Computed values

ordered InTe0.75S0.25 (Pm); PET-MAD-S 1.6 (machine-learned potential) (remark: doubtful: it relaxed to a cell whose proportions differ from the given one's by over 8%); volume per atom 30.9 Å³/atom
Ag2GaBO4 (I-4); r2SCAN; CBM effective mass 0.31 m_0
chalcopyrite CuAlS2 (I-42d); HSE06; volume per atom 18.7 Å³/atom [measured: volume 18.38 Å³/atom (diffraction)]
Rh2Zr (P63/mmc), in the unit cell of NbRh2; r2SCAN; mean NN distance 2.596 Å; mean bond length between the Zr site and its 11 nearest neighbours 2.755 Å